DFT results

Formula	Symmetry	Case	Functional	Remark	Result	measured
Sr2TiNbO6	P4/mmm	-	MACE-MPA-0 (machine-learned potential)	-	lowest zone-center optical phonon frequency (negative if imaginary) 72.71 cm^-1	-
Li2CrSe2	P-4m2	-	r²SCAN	-	electronic density of states near the Fermi level (within about 0.2 eV) 0.411 states/eV per atom; DOS spin polarization near E<sub>F</sub> 100 %; maximum site-projected spin moment 3.485 Bohr magnetons	-
Ir<sub>2</sub>Co	P-3m1, #164	+2% biaxial strain in the (0001) plane	GGA-PBE	-	volume per atom 14 Å^3/atom	-
Si	I4/mmm, #139	-	GGA-PBEsol	-	volume per atom 14 Å^3/atom	Si (Fd-3m): volume 20.02 Å³/atom (298 K, diffraction)
B1 InN	-	-	WC	-	bulk elastic modulus 178 GPa	bulk modulus 170 GPa (rocksalt)
NiCoFe<sub>2</sub>	P4/mmm, #123	-1% biaxial strain in the (001) plane	GGA-PBEsol	-	electronic density of states near the Fermi level (within about 0.2 eV) 1.242 states/eV per atom; DOS spin polarization near E<sub>F</sub> -73.88 %; maximum site-projected spin moment 2.800 Bohr magnetons	-
TaLi<sub>5</sub>O<sub>5</sub>	C2/m, #12	+1.6% uniaxial strain along [100], other dimensions held	rSCAN	doubtful	conduction-band effective mass 0.98 m₀	-
GaBSb<sub>2</sub>	P3m1, #156	-	WC	-	electronic density of states near the Fermi level (within about 0.2 eV) 0.106 states/eV per atom	-
SbBP<sub>2</sub>	R3m, #160	-	PET-OMat-S (machine-learned potential)	-	enthalpy of formation 0.2 eV/atom	-
Al2Ga6Te3Se3S2	Pm	at 3 GPa	GLLB-SC	-	calculated bandgap energy 1.2 eV	-
MoWO<sub>6</sub>	Amm2, #38	-2% biaxial strain in the (001) plane	r²SCAN	without LO-TO splitting	ω<sub>max</sub>(Γ) 1038 cm^-1	-
NaO<sub>4</sub>I	I4<sub>1</sub>/a, #88	-2.4% uniaxial strain along [110]	AM05	-	calculated bandgap energy 1.9 eV	-
MnB<sub>2</sub>	P6/mmm, #191	-3.6% biaxial strain in the (11-20) plane, other dimensions held	optB88-vdW	not the ground state	electronic density of states near the Fermi level (within about 0.2 eV) 0.306 states/eV per atom; avg. Fermi velocity v<sub>F</sub> 5.124 10⁵ m/s; DOS spin polarization near E<sub>F</sub> -1.23 %; maximum site-projected spin moment 1.650 Bohr magnetons	unstrained MnB2 (P6/mmm): ordered moment 2.6 μB (for Mn, 77 K)
HfZrO<sub>4</sub>	P-4m2, #115	at 3 GPa	LDA (VWN)	-	calculated direct band gap 4.242 eV	-
In<sub>5</sub>P<sub>4</sub>As	R3m, #160	+2.25% shear strain between [0001] and [1-100]	PET-MAD-S 1.6 (machine-learned potential)	-	strain energy E<sub>s</sub> 1.011 meV atom⁻¹; τ<sub>shear</sub> 0.550 GPa	-
ZnSe	P4/nmm	-	DFT-LDA	-	calculated direct band gap 1.364 eV	ZnSe (zincblende, F-43m): band gap 2.7 eV (298 K)
InBGaAl2As5	R3m	-	PET-OMat-S (machine-learned potential)	-	enthalpy of formation -0.1 eV/atom	-
tetragonal WO<sub>3</sub>	P4/nmm, #129	+2.25% uniaxial strain along [001], other dimensions held	PW91	-	lowest zone-center optical phonon frequency (negative if imaginary) -131.2 cm^-1	-
AlGaSb<sub>2</sub>	R3m, #160	-	SevenNet-0 (machine-learned potential)	-	volume per atom 30 Å^3/atom	-
GaInSb<sub>2</sub>	P3m1, #156	+4.5% shear strain between [11-20] and [1-100]	PET-MAD-S 1.6 (machine-learned potential)	without LO-TO splitting	ω<sub>max</sub>(Γ) 206 cm^-1	-
SnGeSSe	Pmc2<sub>1</sub>, #26	+2% biaxial strain in the (001) plane, other dimensions held	HSE06@PBE	-	calculated direct band gap 1.481 eV	-
NiCoRuSi<sub>6</sub>	Imm2, #44	-	revPBE	-	electronic density of states near the Fermi level (within about 0.2 eV) 0.328 states/eV per atom	-
Ta	Im-3m, #229	+3% biaxial strain in the (110) plane	PET-OMat-S (machine-learned potential)	-	strain energy E<sub>s</sub> 17.61 meV atom⁻¹; average in-plane stress (tensile positive) 5.455 GPa	-
γ-GeTe	-	+1% biaxial strain in the (001) plane	rev-vdW-DF2	-	strain energy E<sub>s</sub> 1.387 meV atom⁻¹; average in-plane stress (tensile positive) 0.833 GPa	-